In3AlN2As2 [P3m1] was studied in DFT (r2SCAN), where its volume equals 20 Å³ per atom. BrCsO3U [P21/m] (+3% uniaxial strain parallel to [010]) was studied in DFT (PBEsol), where its volume equals 24 Å³ per atom. Within DFT (r2SCAN), O4PtSe [Cmcm] (pressure: 2.5 GPa) is found to have a volume of 12 Å³ per atom. PdSnTi6 [P3] was studied in DFT (r2SCAN), where its volume equals 17 Å³ per atom. ordered LiBa0.5Sr0.25Ca0.25P [C2/m] (+0.75% uniaxial strain parallel to [100]) was studied in DFT (PBEsol), where its volume equals 23 Å³ per atom. Within DFT (r2SCAN), C3Si2 [Imma] is found to have a volume of 10 Å³ per atom. Within GFN1-xTB (tight binding), Zr3TaSe8 [P2/m] (remark: doubtful: it relaxed to a cell whose proportions differ from the given one's by over 8%) is found to have a volume of 23 Å³ per atom. Ba2NiP2 [I4/mmm] (pressure: 3 GPa) was studied in DFT (PBEsol), where its volume equals 28 Å³ per atom. MnCoCd2 [P4/mmm] was studied in DFT (r2SCAN), where its volume equals 16 Å³ per atom. Within PBEsol+D3, AsI2 [P-1] is found to have a volume of 32 Å³ per atom. Within CHGNet 0.3.0 (machine-learned potential), IrWO4 [I41md] (+0.8% uniaxial strain along [100]) is found to have a volume of 12 Å³ per atom. Pd2AuIn [P4/mmm] was studied in DFT-LDA, where its volume equals 16 Å³ per atom. Within PET-OMat-S (machine-learned potential), MnSi [Pm-3m] is found to have a volume of 11 Å³ per atom. Measurements on MnSi (P213) find a volume of 11.82 Å³/atom (diffraction). ordered PuSe0.25S0.75 [Pm-3m] (under biaxial strain of +0.8% in the (001) plane) was studied in DFT (PBEsol), where its volume equals 22 Å³ per atom. B3 beryllium monosulfide was studied in DFT (PBEsol), where its volume equals 14 Å³ per atom. β-zirconium nitride bromide was studied in SCAN+rVV10, where its volume equals 19 Å³ per atom. In the lab, ZrNBr (Pmmn) shows a volume of 21.37 Å³/atom (diffraction). As6GaIn6Sb [R3m] (under biaxial strain of +1.2% in the (0001) plane) was studied in DFT (r2SCAN), where its volume equals 29 Å³ per atom. Within DFT (r2SCAN), AsBr2Pb4Sb [I-4m2] is found to have a volume of 33 Å³ per atom. Within DFT (r2SCAN), Au3AgSn3 [Cm] (-0.5% biaxial strain in the (100) plane) is found to have a volume of 22 Å³ per atom. Within DFT (PBEsol), VWSi2C4 [P3m1] is found to have a volume of 11 Å³ per atom. Within DFT (PBEsol), Au2CdLaZn2 [P-3m1] (+1.5% uniaxial strain parallel to [11-20]) is found to have a volume of 20 Å³ per atom. Li2MnCl4 [I-42m] (+2.4% biaxial strain in the (001) plane) was studied in DFT-LDA, where its volume equals 22 Å³ per atom. Within PET-MAD-S 1.6 (machine-learned potential), Li2MgS4Si [Aem2] is found to have a volume of 21 Å³ per atom. Within DFT (PBEsol), Pt3Sb4Sr2 [P-4m2] is found to have a volume of 25 Å³ per atom.